First-principles data

We ran PET-MAD-S 1.6 (machine-learned potential) on monoclinic In2Al2N3As in Pm (-2% biaxial strain in the (001) plane) (remark: without LO-TO splitting) and found that its top zone-centre optical mode is 675 cm⁻¹. When rhombohedral Cr2MoMn in R-3m is calculated with DFT-PBEsol (remark: doubtful), the volumetric mass density is 8.706 g cm⁻³, the mean nearest-neighbour distance is 2.508 Å, the cell length a is 4.097 Å, the lattice parameter c is 10.03 Å and the average of the 8 shortest interatomic distances from the Mn site is 2.509 Å. When orthorhombic BeZnS2 in Pmc21 is calculated with DFT-HSE06, the calculated band gap is 4.36 eV. We ran DFT-PBEsol on NiPd3Si8 in Pm-3m (remark: doubtful) and found that its enthalpy of mixing ΔH_mix from the Fm-3m end members NiSi2 and PdSi2 is 8.697 meV atom⁻¹. When MgPbCdO2ICl in Cm is calculated with DFT-r2SCAN, the formation energy from the elements is -1.57 eV/atom. We ran DFT (LDA) on Ca2ZrTiN4 in P2/m (at 4 GPa) and found that its V/N is 11.6 Å³/atom. We ran DFT-r2SCAN on rhombohedral LaAuO2 in R-3m (at 8 GPa) (remark: without LO-TO splitting) and found that its top zone-centre optical mode is 686 cm⁻¹. We ran DFT-PBEsol on orthorhombic GaAlB2P4 in Amm2 (-2% biaxial strain in the (001) plane) (remark: without LO-TO splitting) and found that its top zone-centre optical mode is 689 cm⁻¹. When rhombohedral Ag3SbTe3 in R3c is calculated with DFT-HSE06, the V/N is 29.6 Å³/atom. We ran vdW-DF3-opt1 on orthorhombic SrSc2S2Se2 in Cccm and found that its CBM effective mass is 0.79 mₑ. We ran PET-OMAD-S+D3(BJ) (machine-learned potential) on rhombohedral CaZnAsCl in R-3m and found that its polycrystalline shear modulus in the Voigt-Reuss-Hill approximation is 25.31 GPa, its polycrystalline Young's modulus (Hill) is 63.36 GPa, its elastic stiffness constant C11 is 103.4 GPa, its elastic stiffness constant C12 is 36.67 GPa, its elastic stiffness constant C13 is 24.28 GPa and its elastic stiffness constant C33 is 44.31 GPa. When rhombohedral KNbO3 (+4.5% uniaxial strain along [11-20]) is calculated with PET-MAD-S 1.6 (machine-learned potential), the V/N is 13.5 Å³/atom. As measured, unstrained KNbO3 (P4mm) has a volume of 12.98 Å³/atom (diffraction). We ran DFT-HSE06 on orthorhombic Al5P3O3 in Pmm2 and found that its v_t (polycrystal) is 4.157 km/s and its Debye temperature Θ_D from the average sound velocity is 529.2 K. We ran DSH on monoclinic PbCl2 in P21/m (+0.5% biaxial strain in the (100) plane) and found that its calculated minimum vertical band gap is 5.704 eV. Experimentally, unstrained PbCl2 (orthorhombic, Pnma) has a band gap of 4.88 eV (298 K). We ran DFT-PBEsol on tetragonal SrAgGe3 in I4mm and found that its near-Fermi-level density of states (DOS, window half-width ≈ 0.2 eV) is 0.263 states/eV per atom, its Drude plasma energy ħω_p averaged over directions is 5.128 eV, its ħω_p,ab is 6.105 eV, its unscreened plasma frequency along c is 2.090 eV, its (ρλ)_avg over directions is 18.81 10⁻¹⁶ Ω m² and its basal-plane ρλ is 13.71 10⁻¹⁶ Ω m². We ran LDA+SOC on MgCeSn in I4/mmm (+2% biaxial strain in the (100) plane) and found that its near-Fermi-level density of states (DOS, window half-width ≈ 0.2 eV) is 3.407 states/eV per atom, its maximum local spin moment is 0.700 μB and its maximum on-site orbital magnetic moment (absolute value) is 0.850 μB. In experiments on unstrained MgCeSn (Pnma), the ordered moment is 1.45 μB (for Ce, 2 K, neutron powder diffraction). When beta-Cu2HgI4 in I-42m is calculated with rMS-RPBEl, the formation energy from the elements is -0.17 eV/atom. We ran DFT-r2SCAN on HfTaC2 in R-3m and found that its basal-plane ρλ is 10.43 10⁻¹⁶ Ω m² and its c-axis resistivity–mean free path product is 9.884 10⁻¹⁶ Ω m². When cubic LiTiPtTl in F-43m is calculated with DFT-r2SCAN (remark: doubtful: two programs disagree under PBEsol), the CBM effective mass is 3.03 mₑ. When FePt2Zn in P4/mmm is calculated with PBEsol+SOC, the total magnetic moment per atom is 0.86 μB/atom. We ran DFT (LDA) on trigonal Li2TeF6 in P-31m and found that its formation energy from the elements is -2.69 eV/atom. When Mg3ZnO4 in Pmmm is calculated with DFT-r2SCAN, the V/N is 9.4 Å³/atom. When cubic La4O in Pm-3m (-1.6% biaxial strain in the (110) plane) is calculated with HISS, the lowest zone-center optical phonon frequency (negative if imaginary) is 71.65 cm⁻¹. We ran DFT-r2SCAN on monoclinic MnCoNi3 in Cm and found that its V/N is 11.3 Å³/atom.